cubic Zn4Te3Se (space group P-43m, cubic); r2SCAN+rVV10; cell volume per atom: 27 Å³ per atom
orthorhombic sodium silver phosphide (Na2AgP) (space group Cmcm, orthorhombic); DFT (r2SCAN); cell volume per atom: 21 Å³ per atom
tetragonal Ca-Pd-Bi compound CaPdBi2 (space group P4/nmm, tetragonal); DFT (r2SCAN); cell volume per atom: 26 Å³ per atom
cubic Hf-Re compound HfRe (space group Pm-3m, cubic); DFT (r2SCAN); cell volume per atom: 17 Å³ per atom
cubic Zn4TeS3 (space group P-43m, cubic); r2SCAN+rVV10; cell volume per atom: 21 Å³ per atom
cubic Mg-Cu-Sn compound MgCuSn (space group F-43m, cubic); DFT (r2SCAN); cell volume per atom: 20 Å³ per atom [measured: volume = 20.09 Å³/atom (diffraction)]
orthorhombic La4P3S (space group Cmmm, orthorhombic); DFT (r2SCAN); cell volume per atom: 27 Å³ per atom
tetragonal cesium osmium oxide (Cs3OsO4) (space group I4/mmm, tetragonal); DFT (r2SCAN); cell volume per atom: 23 Å³ per atom
monoclinic silver tin telluride (Ag3SnTe3) (space group P2_1/c, monoclinic); r2SCAN+rVV10; cell volume per atom: 30 Å³ per atom
PbZrO4 (space group I41/a); DFT (r2SCAN); cell volume per atom: 12 Å³ per atom
Cu10In7 (space group C2/m); DFT (r2SCAN); cell volume per atom: 16 Å³ per atom
trigonal lithium zinc indium fluoride (LiZnInF6) (space group P321, trigonal); DFT (r2SCAN); cell volume per atom: 12 Å³ per atom